SevenNet-0 (machine-learned potential) predicts that O₇Pb₃Zr₂ [I4/mmm] has an average volume per atom of 16 Å³/atom. PBEsol predicts that CoTiCu2 [Pmmm] (on the lattice of CoNiCu2) has a DOS within ~0.2 eV of EF of 0.675 states/eV per atom, an average Fermi velocity of 3.031 10⁵ m/s, a spin polarization ratio near the Fermi energy of -19.11 % and a maximum atom-resolved spin moment of 0.318 Bohr magnetons. PBE gives AuIn [Pm3̄m] a formation energy from the elements of -0.1 eV per atom. Experiment gives AuIn (phase not stated) a formation enthalpy of -10.8 kcal/mol (298.15 K). PBE predicts that InLi₂Pb [Fm3̄m] (remark: doubtful) has a DOS within ~0.2 eV of EF of 0.401 states/eV per atom and an average Fermi velocity of 10.35 10⁵ m/s. PBE predicts that BaCl₂F₂Sr [Imma] (uniaxially strained by +1% along [010], zero transverse strain) has an average electron effective mass of 0.60 m₀. PBEsol predicts that InPbI3 [Cmcm] has a mean high-frequency relative permittivity of 7.843 and an isotropically averaged refractive index n(λ → ∞) of 2.801. PW91 gives FeAl2B6 [C2/m] a DOS within ~0.2 eV of EF of 0.220 states/eV per atom, a spin polarization ratio near the Fermi energy of -14.89 % and a maximum atom-resolved spin moment of 2.136 Bohr magnetons. r2SCAN predicts that GeO₆SiSn [P1] (-4.5% equibiaxial strain in (001)) has an average electron effective mass of 0.46 m₀. PBE predicts that Mo₂Si₆Ti [C222] has a formation energy from the elements of -0.5 eV per atom. PBE gives H₂NaRb [P4/mmm] an average volume per atom of 22 Å³/atom. PET-OMat-S (machine-learned potential) gives Mn₂SeTe [P2/m] an average volume per atom of 22 Å³/atom. PBE+D3(BJ) predicts that β-gallium selenide [P6₃/mmc] has an average volume per atom of 25 Å³/atom. As measured, it has a volume of 24.24 Å³/atom (diffraction). PET-MAD-S 1.6 (machine-learned potential) gives GeSi [Cm] an average volume per atom of 21 Å³/atom. r2SCAN predicts that stannite-type Cu₂HgSiTe₄ has an average volume per atom of 28 Å³/atom. PBE predicts that WPtPd [Imm2] (-1.2% biaxial strain in the (001) plane) has a DOS within ~0.2 eV of EF of 0.555 states/eV per atom and an average Fermi velocity of 5.136 10⁵ m/s. PBEsol gives AlCuPt₂ [P4/mmm] a DOS within ~0.2 eV of EF of 0.195 states/eV per atom and an average Fermi velocity of 5.790 10⁵ m/s. rigid-ion Morse (force field) predicts that magnesium metastannate (MgSnO₃) [R32] (uniaxially strained by +2.4% along [112̄0], zero transverse strain) has an E_strain of 5.169 meV atom⁻¹ and a tension-positive uniaxial stress of 5.942 GPa. r2SCAN gives CN₇Ti₈ [Cmmm] (+3% equibiaxial strain in (001)) a maximum distance from C to its first-shell neighbors of 2.156 Å and a strain component in the direction normal to (001) of -1.243 %. PBEsol gives CoCuIn₂Li₄ [R3m] a formation energy from the elements of -0.1 eV per atom. PBEsol gives In2Al2PSb3 [R3m] (remark: doubtful: it includes the strain energy of another functional's geometry) a formation energy from the elements of -0.1 eV per atom. SevenNet-l3i5 (machine-learned potential) predicts that Ir₂Si₃ [P3̄m1] has a single-crystal elastic constant C11 of 245.2 GPa, a single-crystal elastic constant C12 of 180.5 GPa, a single-crystal elastic constant C13 of 182.2 GPa, a single-crystal elastic constant C33 of 183.1 GPa and a single-crystal elastic constant C44 of 37.41 GPa. LDA predicts that half-Heusler niobium iron antimonide has a ν (Hill average) of 0.298, an aggregate compressional wave velocity VP of 6.042 km s⁻¹, a polycrystalline shear wave velocity of 3.241 km s⁻¹ and a Debye temperature ΘD from the average sound velocity of 420.4 K. Experiment gives NbFeSb (F-43m) a Debye temperature of 375 K (polycrystal, calorimetric, C/T vs T² fit below 11 K). PBE predicts that HfS₄Sn [Cmmm] (under biaxial strain of +2% in the (001) plane, other dimensions fixed) has a mean nearest-neighbor separation of 2.535 Å, a shortest Hf–neighbor distance in the first coordination shell of 2.522 Å and a maximum distance from Hf to its first-shell neighbors of 2.645 Å. PBE predicts that rock salt sodium fluoride has an average volume per atom of 13 Å³/atom. Experimentally, it has a volume of 12.44 Å³/atom (303 K, diffraction).